DFT results

DFT (PBEsol) predicts that beta-tellurium trioxide (-1.6% biaxial strain parallel to (10-10)) (remark: without LO-TO splitting) has a top zone-centre optical mode of 803 1/cm.

PET-MAD-S 1.6 (machine-learned potential) predicts that tetragonal ZrVC (I-42d) has an average volume per atom of 13.9 Å^3/atom.

DFT-LDA predicts that tetragonal AgCd2InS4 (I-42m) (-4.5% biaxial strain parallel to (001)) has a minimum optical phonon frequency ω_min at the Γ point (imaginary modes negative) of 38.18 1/cm.

DFT (PBEsol) predicts that WCo8 (I4/mmm) has a polycrystalline shear wave velocity of 3.346 km s⁻¹ and a Debye characteristic temperature from elastic data of 503.2 K.

MACE-MPA-0 (machine-learned potential) gives Hf2Nb5 (R-3m) a stiffness matrix element C11 of 119.1 GPa, a stiffness matrix element C12 of 149.7 GPa, a stiffness matrix element C13 of 120.8 GPa, a stiffness matrix element C33 of 130.3 GPa and a stiffness matrix element C44 of 19.80 GPa.

r²SCAN+D3(BJ)-ATM gives orthorhombic MgInAlO4 (Imma) a hole eff. mass (directional harmonic avg.) of 1.434 m_e.

HSE12s predicts that orthorhombic Sr2Cu2Al (Immm) (remark: without LO-TO splitting) has a top zone-centre optical mode of 270 1/cm.

hybrid DFT (HSE06) predicts that Ti2WRh (P4/mmm) has a bulk modulus B of 214 GPa.

As measured, unstrained HfSe3 (P21/m) has a band gap of 1.02 eV. r²SCAN+rVV10 gives monoclinic hafnium triselenide (P21/m) (uniaxial strain ∥ [010]: -1.5%) a theoretical bandgap of 0.39 eV.

MACE-MPA-0 (machine-learned potential) predicts that Zn2GaNO2 (Cmc21) has a formation energy per atom of -1.21 eV atom⁻¹.

DFT (PBEsol) gives monoclinic CdN6 (C2) a theoretical bandgap of 2.46 eV.

DFT (PBEsol) gives tetragonal Ba3Sc2Cu2O5S2 (I4/mmm) (-2.25% uniaxial deformation along [001], cell otherwise fixed) a minimum optical phonon frequency ω_min at the Γ point (imaginary modes negative) of 43.38 1/cm, a mean clamped-ion dielectric constant of 6.101 and a directionally averaged long-wavelength refractive index of 2.470.

MACE-MPA-0+D3(BJ) (machine-learned potential) gives trigonal YScCu2O4 (P-3m1) a G_VRH of 32.41 GPa, an E_Hill of 89.49 GPa, a stiffness matrix element C11 of 176.3 GPa, a stiffness matrix element C12 of 68.68 GPa, a stiffness matrix element C13 of 93.69 GPa and a stiffness matrix element C33 of 311.3 GPa.

DFT (PBEsol) predicts that rock-salt SnP (Fm-3m) has a bulk modulus B of 84 GPa.

Experiment gives unstrained Ta2O5 (Pmmm) a volume of 12.73 Å³/atom (diffraction). PET-OMAD-S (machine-learned potential) gives orthorhombic tantalum pentoxide (Pmmn) (-1.6% biaxial strain parallel to (100)) an average volume per atom of 13.5 Å^3/atom.

MACE-MPA-0 (machine-learned potential) predicts that tetragonal Ba2ScNaO4 (P4/mmm) has an average volume per atom of 19.2 Å^3/atom.